{"compound": "NaLiSO₄", "space_group": "No. 82", "method": "r²SCAN", "energy of formation [eV/atom]": -2.0}
{"compound": "FeCoGaSi", "space_group": "No. 216", "method": "r²SCAN", "calculated band gap [eV]": 0.0}
{"compound": "MgRhSeCl3", "space_group": "P21/m", "method": "HSE", "calculated least direct gap [eV]": 2.68}
{"compound": "FeSnSe2", "space_group": "Pmmn", "method": "HSE", "calculated least direct gap [eV]": 0.63}
{"compound": "Ti₄B₄CN", "space_group": "No. 166", "method": "r²SCAN", "density [g/cm³]": 4.77, "energy above competing phases [meV/atom]": 61, "cohesive energy [eV/atom]": 6.80, "states at Fermi level [per eV per atom]": 0.27}
{"compound": "Y₃H₂S₂", "space_group": "No. 166", "method": "r²SCAN", "spin polarisation of the current, negative for the minority spin [%]": 0.0}
{"compound": "Na3O(NO2)", "space_group": "Amm2", "method": "r²SCAN", "energy of formation [eV/atom]": -1.1}
{"compound": "LuBe₁₃", "space_group": "No. 226", "method": "r²SCAN", "share of sunlight that a flat surface absorbs [%]": 45, "plasmonic quality −ε1/ε2 at 555 nm": 0.00, "reflectance at 555 nm [%]": 49, "transmittance of daylight through a film 10 nm thick [%]": 27, "contrast of the reflectance between polarisations at 555 nm [points]": 0, "ratio of the second-greatest to the greatest of the three principal plasma energies": 1}
{"compound": "BrF3", "space_group": "Cmc21", "method": "r2SCAN+rVV10", "density [g/cm³]": 3.81, "energy above competing phases [meV/atom]": -27, "cohesive energy [eV/atom]": 1.99}
{"compound": "LiZrPtTl", "space_group": "F-43m", "method": "r2SCAN+rVV10", "net moment [μB/atom]": 0.0}
{"compound": "CaPtSi", "space_group": "No. 109", "method": "r²SCAN", "density [g/cm³]": 7.02, "cohesive energy [eV/atom]": 5.19, "states at Fermi level [per eV per atom]": 0.404}
{"compound": "cotunnite-type PbBr2", "space_group": "Pnma", "method": "HSE", "calculated band gap [eV]": 4.0, "experiment": "band gap = 4.1 eV (8 K, two-photon excitation spectroscopy)"}